Calculated properties

diaspore (HAlO₂) [#62] was studied in PBEsol, where its conduction-band effective mass equals 0.39 m₀.
GeSiN₂O [#8] was studied in PET-OMat-S (machine-learned potential), where its V/N equals 13 Å3/atom.
Within HSE06, ZrGeSiO₆ [#3] is found to have a calculated direct gap Eg,dir of 6.432 eV.
Within vdW-DF2, Ti₄TaN₅ [#71] is found to have a formation enthalpy of -1.8 eV per atom.
Within PBE, Mn₂CdZnO₄ [#123] (remark: not the ground state) is found to have an electronic density of states near the Fermi level (within about 0.2 eV) of 0.137 states/eV per atom, a spin polarization near the Fermi level of 78.92 % and a largest single-site spin moment (m_max) of 4.472 μ_B.
Within PBE, WC-type MoP is found to have a V/N of 15 Å3/atom. When MoP (P-6m2) is measured, the volume is 14.35 Å³/atom (diffraction).
MoFeNi₂P₂ [#38] ((001) plane strained biaxially by +2%, remaining dimensions unchanged) was studied in PBEsol, where its net magnetization equals 0.3 μB/atom.
CoTi₂P₂Cl₂ [#8] was studied in r2SCAN, where its electronic density of states near the Fermi level (within about 0.2 eV) equals 0.671 states/eV per atom.
Within PBEsol, Al₁₂P₆BiSb₄As [#8] is found to have a mean distance between the aluminum site and the 4 closest atoms of 2.512 Å.
Y₂CoAg [#123] (cell parameters taken from Ca₂CoAg) was studied in r2SCAN, where its net magnetization equals 0.2 μB/atom.
CsKTe [F-43m] (on the lattice of CsKSe) was studied in PBEsol, where its compression modulus equals 26 GPa.
Within PBE, a sheet of Ta4SeTe (+1.5% uniaxial strain in its plane, at right angles to a shortest lattice vector) is found to have a mean NN distance of 2.823 Å, a thickness between the outermost atoms of 7.510 Å, a shortest Se–X distance (X in the first shell) of 2.722 Å, a maximum first-shell Se–neighbour separation r_max of 2.840 Å and an in-plane lateral strain of -0.527 %.